| compound | symmetry | functional | f ion's valence in the Hubbard-I limit | energy to bring an electron from the filled bands into the f shell, in the Hubbard-I limit [eV] |
|---|---|---|---|---|
| Pr₃AsSe₂ | Immm | the Hubbard-I limit (on PBEsol, with multiplets scaled to measurement) | 3 | 2.0 |
| PrY₃Zn₂ | P4/mmm | the Hubbard-I limit (on PBEsol, with multiplets scaled to measurement) | 3 | 2.2 |